Simulation summary

TiCrCN (P4/mmm) by MACE-MPA-0 (machine-learned potential) (remark: not the ground state) → volume 8.9 Å³/atom
KNaAgI3 (Pmm2) by PBE → volume 40.9 Å³/atom
N2SSn2 (P63/mmc) by PET-OMAD-S (machine-learned potential) → volume 14.9 Å³/atom
Ge2Ni6P (P-62m), +2% biaxial strain in the (0001) plane by PBEsol → volume 11.4 Å³/atom
Cs2HgCl4 (P21), -0.8% biaxial strain in the (010) plane by PET-OMat-S (machine-learned potential) → volume 40.7 Å³/atom; vs experimental value: unstrained Cs2HgCl4 (Pnma): volume 35.38 Å³/atom (diffraction)
AlGaP2 (P3m1) by SevenNet-l3i5 (machine-learned potential) → volume 20.8 Å³/atom
AlGa2N3 (P3m1), at 16 GPa by CHGNet 0.3.0+D3(BJ) (machine-learned potential) → volume 10.3 Å³/atom
SnGeSSe (P3m1) by LDA → volume 23.5 Å³/atom
24R-carborundum, +2.4% biaxial strain in the (0001) plane by LDA → volume 10.7 Å³/atom; vs experimental value: unstrained SiC (24-layer polytype, R3m): volume 10.37 Å³/atom (diffraction)
N3Nb2Ta (Cm), +1.5% biaxial strain in the (001) plane by PBE → volume 11.2 Å³/atom
AgGeLiS3 (P21), +2% biaxial strain in the (001) plane by revPBE+D3(BJ) → volume 20.5 Å³/atom
GeNiPt3Si3 (Pm), at 8 GPa by PBEsol → volume 13.9 Å³/atom
sinoite (disilicon dinitride oxide), +2% uniaxial strain along [010] by PBE → volume 12.3 Å³/atom; vs experimental value: unstrained Si2N2O (Cmc21): volume 11.81 Å³/atom (diffraction)
Fe3Co2Mn (P-3m1) by MEAM (force field) → volume 11.7 Å³/atom
Bi4Sb2Te9 (C2/m), +1.5% biaxial strain in the (001) plane by PBE+D3(BJ) → volume 33.4 Å³/atom
Si5C3 (P-43m), +3% biaxial strain in the (001) plane by PBEsol+D3 → volume 13.0 Å³/atom
Zr3Mg (Pm-3n) by LDA → volume 21.3 Å³/atom
ScCo4Si (P-6m2), +2.4% biaxial strain in the (0001) plane by PBE → volume 13.4 Å³/atom
tetragonal perovskite lead titanium oxide by PBEsol → volume 12.6 Å³/atom; vs experimental value: volume 12.67 Å³/atom (158 K, diffraction)
N2PV6 (P312) by PBE → volume 11.9 Å³/atom
F4FeKNa (I4mm), at 6 GPa by PBEsol → volume 13.4 Å³/atom
HfWN2 (P-6) by r2SCAN → volume 11.5 Å³/atom
hafnium titanate (Pmn21), at 5 GPa by PET-OMat-S (machine-learned potential) → volume 11.4 Å³/atom
K2TaSbO6 (Fm-3m), at 9 GPa by r2SCAN → volume 12.1 Å³/atom